Calculated properties

Task: estimate the PET-MAD-S 1.6 (machine-learned potential) result for CSiTa2 [Pmm2, No. 25].
Answer: incompressibility 206 GPa

Q: What does PBEsol give for FeLa2NaO6 [R-3, No. 148] (+2% biaxial strain parallel to (11-20))?
A: The c-axis length is 13.28 Å, the D_calc is 6.064 g cm⁻³, the mean nearest-neighbour distance is 1.989 Å, the minimum first-shell distance around Na is 2.192 Å, the maximum distance from Na to its first-shell neighbors is 2.285 Å and the out-of-plane strain normal to (11-20) is -1.528 %.

Task: estimate the GFN1-xTB (tight binding) result for rhombohedral MoS2 (remark: doubtful: it relaxed to a cell whose proportions differ from the given one's by over 8%; without LO-TO splitting).
Answer: highest-frequency Γ mode without LO–TO splitting 403 1/cm
When MoS2 (P63/mmc) is measured, the highest zone-centre phonon is 470 cm⁻¹ (300 K, infrared reflectivity).

Task: estimate the LDA result for CaMg2AsBi [P3m1].
Answer: ΔHf -0.78 eV/atom

Q: What does PW91 give for BLiS2 [R3m, No. 160] (pressure: 8 GPa)?
A: The V/N is 13.8 Å3/atom.

Task: estimate the PBE+D4 result for Al4TeSe2S [P3m1] (+1.5% shear strain between [1-100] and [0001]).
Answer: calculated E_gap 0.63 eV

Q: What does PBE give for fcc Pb (remark: doubtful)?
A: The DOS within ~0.2 eV of EF is 0.525 states/eV per atom.

Q: What does HSE06 give for Mn2SeTe [P2/m] (+1.5% uniaxial strain along [001])?
A: The largest local spin magnetic moment μ_spin is 4.489 μB.

Task: estimate the rev-vdW-DF2 result for Bi2O2Se [R3m] (on the lattice of Bi2O2Te).
Answer: calculated Eg^dir 1.212 eV

Task: estimate the PBEsol result for a 2D form of Se2SnTe2Zr (remark: doubtful).
Answer: DOS within ~0.2 eV of EF 0.252 states/eV per atom

Q: What does PBE give for F8MgZn3 [Immm, No. 71]?
A: The D_calc is 4.293 g cm⁻³, the mean nearest-neighbour distance is 2.036 Å, the a is 6.323 Å, the unit cell dimension b is 6.745 Å, the c-axis length is 6.756 Å and the mean bond length between the Zn site and its 6 nearest neighbours is 2.070 Å.

Q: What does MACE-MPA-0 (machine-learned potential) give for AlB2Fe2 MAB phase (+1.6% biaxial strain parallel to (001))?
A: The V/N is 8.8 Å3/atom.
In experiments on unstrained AlB2Fe2 (Cmmm), the volume is 9.28 Å³/atom (diffraction).

Q: What does PBE give for AgGa6Ir [P-6m2, No. 187] (pressure: 2 GPa)?
A: The DOS within ~0.2 eV of EF is 0.391 states/eV per atom.

Q: What does r²SCAN give for FH4N [P6_3mc, No. 186] (-1% biaxial strain parallel to (0001))?
A: The strain energy Es is 0.198 meV atom⁻¹ and the average in-plane stress (tensile positive) is -0.309 GPa.

Task: estimate the PET-OMAD-S (machine-learned potential) result for wurtzite SeZn [P6_3mc, No. 186] (ε_[0001] = +0.5%, uniaxial).
Answer: strain energy Es 0.190 meV atom⁻¹ and uniaxial tensile stress (negative in compression) 0.530 GPa

Task: estimate the LDA (VWN) result for ZrTi3NbN5 [I4mm].
Answer: calculated E_gap 0.00 eV

Task: estimate the LDA result for a 2D form of HfSeTe (isotropic in-plane strain of +4.8%).
Answer: lowest ω_opt(Γ) (< 0 if imaginary) 76.03 1/cm

Q: What does PBE give for La3Si7 [Cmmm]?
A: The DOS within ~0.2 eV of EF is 0.507 states/eV per atom.

Task: estimate the PBE result for MoNbO8Ti2 [C2/m, No. 12] (-3% biaxial strain parallel to (010)).
Answer: magnetization M 0.20 Bohr magnetons per atom

Task: estimate the PBE+D3(BJ) result for β-N4Sn3 (remark: doubtful).
Answer: elastic stiffness c11 90.92 GPa, elastic stiffness c12 140.8 GPa, elastic stiffness c13 62.83 GPa, elastic stiffness c33 234.4 GPa and elastic stiffness c44 35.78 GPa

Q: What does PBE give for HgSeTeZn [R3m, No. 160] (ε_[11-20] = +1%, uniaxial)?
A: The V/N is 30.1 Å3/atom.

Task: estimate the PBEsol result for GaIn2SeTe2 [Immm, No. 71].
Answer: V/N 26.2 Å3/atom

Task: estimate the PW91 result for FeMn3Pt12 [P4/mmm, No. 123].
Answer: calculated E_gap 0.00 eV

Task: estimate the PBE result for PrDy2CrS6 [Cmc21].
Answer: V/N 23.7 Å3/atom